Calculated properties

HSE06+D3 gives Cd5OS4 in Cmc21 a magnetic moment of 0.0 μB/atom.
r2SCAN+rVV10 predicts that orthorhombic indium(I) bromide(110) surface in Cmcm, No. 63 has a surface energy σ of 0.3 J m⁻².
r²SCAN predicts that a dilute Pt solute in Co7PtSi16 in Fm-3m has an impurity solution enthalpy of -1.43 eV, an E_sol(dopant) at the solubility limit of -0.02 eV and a dopant relaxation volume of 9.1 Å3.
r²SCAN predicts that monoclinic barium germanate in P2₁/c, No. 14 has a hole polaron level above the VBM of 2.51 eV and an EST(h⁺) of 0.92 eV.
r²SCAN predicts that the (0001) surface of HfCu2P2 in P-3m1 has a vacuum work function of 4.4 eV.
r²SCAN predicts that rhombohedral ScCoCa₃O₆ in R3̄c, No. 167 has an incompressibility of 143 GPa.
r2SCAN+U gives the Cuᵢ defect in tetragonal Mn₂CeGe₄O₁₂ in P4/nbm, No. 125 (remark: may include the filling of a band) a binding energy of an extra copper atom to the host lattice of -0.79 eV.
r²SCAN predicts that monoclinic Fe₄Mn₄MgBa₇O₂₄(111̄) surface in Cm, No. 8 has a surface energy σ of 0.8 J m⁻².
HSE06 predicts that CdSb2Se4 in C2/m has a computed Eg^dir of 1.52 eV and a computed electronic band gap Eg with SOC included of 1.35 eV.
DFT (r2SCAN) predicts that GaCrO3 in R-3 (start: r²SCAN) has an Eg (r2SCAN starting point of G0W0) of 3.15 eV.
r2SCAN+rVV10 gives hexagonal Co₂SbSe in P6̄m2, No. 187 a crystal density of 7.96 g/cm3, an atomisation energy per atom of 3.93 eV atom⁻¹ and a density of states at the Fermi level of 0.552 per eV per atom.
r²SCAN gives rock-salt protactinium nitride(100) surface an Ead of H using r²SCAN of -0.43 eV, an Ead of S using r²SCAN of -2.55 eV and a r2SCAN adsorption energy of H relative to that of S of 2.12 eV.
r²SCAN gives VFeCoSi in F-43m a site magnetic moment (max.) of 1.26 μB, a magnetic polarization J of 0.52 T, an absolute DOS spin polarization at EF of 89 % and a lowest energy among non-FM spin configurations, referenced to FM of 64 meV per magnetic atom. As measured, VFeCoSi (alloy, Fm-3m) has a saturation moment per atom of 0.525 μB (film, 10 K, saturation magnetisation).
BEEF-vdW, on RPBE's structures gives tetragonal tricobalt phosphide(110) surface in I4̄, No. 82 an E_ads(O) from BEEF-vdW of 0.72 eV.
r²SCAN predicts that monoclinic PbBaO₂ in C2/c, No. 15 has a cell volume per atom of 20 A^3/atom.
r2SCAN+rVV10 gives cubic AuCo₂Te₄(111) surface in Fd3̄m, No. 227 (nonmagnetic calculation) a vacuum work function of 4.5 eV.
r²SCAN predicts that Mo11OsSi24 in P1 has a magnetic moment of 0.0 μB/atom.
HSE06+D3 predicts that orthorhombic CdHg₃Se₄ in Pmn2₁, No. 31 has a computed Eg^dir of 0.34 eV, a computed electronic band gap Eg with SOC included of 0.22 eV, a crystal density of 7.62 g/cm3 and an E_hull (compound itself excluded from the hull) of 8 meV atom⁻¹.
r²SCAN predicts that orthorhombic Zn₅Au₅Ca₂(012) surface in Pmmm, No. 47 has a surface energy σ of 0.9 J m⁻².
the study of doping limits (r2SCAN, against HSE06's band edges) predicts that tetragonal SnCd₂GeP₄ in I4̄, No. 82 has an n-type pinning energy below the CBM of -0.153 eV and a VBM-referenced Fermi energy at the hole-doping limit of 0.17 eV.
an estimate of Ce³⁺'s light (r2SCAN+U ΔSCF and a learned potential's force constants, scaled to measurement) predicts that triclinic barium pyroarsenate in P1̄, No. 2 has a predicted energy of the 5d–4f luminescence of Ce³⁺ of 3.54 eV.
r²SCAN gives tetragonal CuMn₃Nd₂Ge₄(001) surface in P4̄m2, No. 115 an Ead of O using r²SCAN of -1.27 eV, an Ead of N using r²SCAN of -0.36 eV and a r2SCAN adsorption energy of N relative to that of O of 0.912 eV.
r²SCAN gives monoclinic strontium pyroborate in P2₁/c, No. 14 a hole polaron level above the VBM of 2.42 eV and an EST(h⁺) of 0.985 eV.
r2SCAN+U predicts that interstitial O in FeSbO4 in Cmmm has a binding energy of an extra oxygen atom to the host lattice of -2.42 eV, a partial atomic volume of a single added O atom of 7.5 Å3, a difference in total cell magnetic moment (with minus without one interstitial O atom) of 0.00 μB and a magnitude of the volume change on inserting one O atom of 7.45 Å3.
r2SCAN+U predicts that Zn2WO4 in C2/c has a magnetic moment of 0.0 μB/atom.
r²SCAN predicts that Nd6InSi2 in Immm has an incompressibility of 51 GPa.
r²SCAN predicts that spinel magnesium indium sulfide(210) surface has a surface energy σ of 0.6 J m⁻².
r2SCAN+rVV10 gives A15 OsMo₃(110) surface in Pm3̄n, No. 223 a surface energy σ of 3.6 J m⁻².
r2SCAN+rVV10 predicts that orthorhombic CdNi₂La₂ in Cmmm, No. 65 has a magnetic moment of 0.0 μB/atom.
r²SCAN gives the neutral V_Cd defect in orthorhombic Cd₂MgS₃ in Cmc2₁, No. 36 a vacancy-induced change in total magnetic moment of 0.00 μB.
r²SCAN gives trigonal dihafnium nitride in P3̄m1, No. 164 an incompressibility of 189 GPa.
derived from HSE06, and from the study of doping limits (r2SCAN, against HSE06's band edges) predicts that orthorhombic Al₄SiC₄ in Pnma, No. 62 has an energy difference between the n-type and p-type doping limits of 0.44 eV.